Simulation summary

Calculations on corundum-type In2O3 (R-3c) (+3% biaxial strain in the (0001) plane) with DFT-PBEsol yield a mean electron effective mass of 0.12 m_e. Experiment gives unstrained In2O3 (Ia-3) an electron mass of 0.3 m_e (crystalline). Calculations on Au$_{5}$PdSn$_{2}$ (Pmm2, orthorhombic) with DFT-r2SCAN yield a density of states within about 0.2 eV of the Fermi level of 0.273 states/eV per atom. With revPBE, we obtain for monoclinic HfO$_{2}$ (remark: doubtful: it includes the strain energy of another functional's geometry) a formation energy of -3.26 eV/atom. In experiments on HfO2 (P21/c), the formation enthalpy is -1144.7 kJ/mol (monoclinic, 298 K). With MACE-MPA-0+D3(BJ) (machine-learned potential), we obtain for O3-NaRhO$_{2}$ (ε$_{biax}$ = -3% in the (0001) plane) a volume of 10.6 Å³/atom. In the lab, unstrained NaRhO2 (R-3m) shows a volume of 10.75 Å³/atom (diffraction). With DFT-PBE, we obtain for InGa$_{3}$AlSb$_{5}$ (Imm2, orthorhombic) (ε$_{biax}$ = +2.4% in the (001) plane) a volume of 32.1 Å³/atom. Calculations on Ag6InSn (P4/mmm) (+3% biaxial strain in the (001) plane) with DFT (LDA) yield a density of states within about 0.2 eV of the Fermi level of 0.272 states/eV per atom and a mean in-plane stress, positive in tension of 0.957 GPa. Calculations on B1 LiCl (ε$_{biax}$ = +1% in the (111) plane) with DFT (LDA) yield an energy relative to the unstrained cell of 0.825 meV/atom and a mean in-plane stress, positive in tension of 0.847 GPa. With PET-OMat-S (machine-learned potential), we obtain for InGaAsSb (P3m1, trigonal) a volume of 30.2 Å³/atom.